{"compound": "K3Mo10O30", "space_group": "C2/m", "method": "r2SCAN+rVV10", "net magnetic moment μ [μ_B/atom]": 0.00}
{"compound": "CuTiSnS4", "space_group": "Imma", "method": "HSE06", "calculated E_gap [eV]": 0.24}
{"compound": "SrCeN2", "space_group": "I4_1/amd", "method": "r2SCAN", "crystallographic density Dx [g cm⁻³]": 6.15, "formation energy with respect to competing phases [meV/atom]": 41, "cohesive energy (E_coh) [eV atom⁻¹]": 5.19}
{"compound": "Cu3VS4", "space_group": "I-42m", "method": "HSE06", "calculated direct gap Eg^dir [eV]": 1.10}
{"compound": "LiVPO4", "space_group": "Cmcm", "method": "r2SCAN+U", "largest atomic magnetic moment [μ_B]": 2.26, "saturation magnetic polarisation Js [T]": 0.00, "energy of the lowest non-ferromagnetic order relative to the ferromagnetic state [meV per magnetic atom]": -85}
{"compound": "EuAl2C2", "space_group": "P-3m1", "method": "PBE", "E_f [eV atom⁻¹]": -0.21}
{"compound": "Ti2AlB6", "space_group": "P6/mmm", "method": "PBE", "G-modulus [GPa]": 174.5, "Young modulus [GPa]": 416}
{"compound": "Ba2LaNbO6", "space_group": "P21/c", "method": "r2SCAN", "crystallographic density Dx [g cm⁻³]": 6.18, "cohesive energy (E_coh) [eV atom⁻¹]": 6.44}
{"compound": "PdHg", "space_group": "P6_3/mmc", "method": "r2SCAN", "V/N [A^3/atom]": 20.6, "lab value": "PdHg (P4/mmm): volume = 16.91 Å³/atom (diffraction)"}
{"compound": "Cu3AsS4", "space_group": "Pmn21", "method": "r2SCAN", "E_f [eV atom⁻¹]": -0.28, "lab value": "formation enthalpy = -172.2 kJ/mol (powder, 298 K, EMF)"}
{"compound": "RbAlBr4", "space_group": "Pnma", "method": "r2SCAN+rVV10", "E_f [eV atom⁻¹]": -1.58}
{"compound": "CoO(OH)", "space_group": "R3m", "method": "r2SCAN", "G-modulus [GPa]": 66, "Young modulus [GPa]": 173}
{"compound": "MnAs2O4", "space_group": "P2_1", "method": "r2SCAN+U", "calculated E_gap [eV]": 3.90}
{"compound": "Ni6Si2B", "space_group": "P-62m", "method": "r2SCAN", "net magnetic moment μ [μ_B/atom]": 0.00}
{"compound": "SrNdNiO4", "space_group": "I4mm", "method": "PBE", "V/N [A^3/atom]": 12.8}
{"compound": "Gd2MnC2Br", "space_group": "Amm2", "method": "PBE", "V/N [A^3/atom]": 18.5}
{"compound": "Al2O3", "space_group": "C2/m", "method": "r2SCAN+U", "calculated direct gap Eg^dir [eV]": 6.40, "lab value": "Al2O3 (α, R-3c): band gap = 8.8 eV (direct)"}
{"compound": "YHfSbO6", "space_group": "P-1", "method": "r2SCAN", "calculated direct gap Eg^dir [eV]": 4.21}
{"compound": "FeO2", "space_group": "R-3", "method": "r2SCAN+U", "largest atomic magnetic moment [μ_B]": 3.82, "saturation magnetic polarisation Js [T]": 0.00, "energy of the lowest non-ferromagnetic order relative to the ferromagnetic state [meV per magnetic atom]": -105}
{"compound": "IrGe3BAs4", "space_group": "P1", "method": "HSE06", "calculated E_gap [eV]": 1.67}
{"compound": "Ba2Cu3O4Br2", "space_group": "P4/mmm", "method": "r2SCAN+rVV10", "E_f [eV atom⁻¹]": -1.63}
{"compound": "Mn3FeSiAs", "space_group": "Pmm2", "method": "r2SCAN", "E_f [eV atom⁻¹]": -0.30}
{"compound": "AcBr3", "space_group": "P6_3/m", "method": "r2SCAN+rVV10", "crystallographic density Dx [g cm⁻³]": 5.82, "formation energy with respect to competing phases [meV/atom]": -432, "cohesive energy (E_coh) [eV atom⁻¹]": 4.46, "lab value": "density = 5.85 g/cm³ (298 K)"}
{"compound": "Cs2SiAs2", "space_group": "Ibam", "method": "PBE", "net magnetic moment μ [μ_B/atom]": 0.00}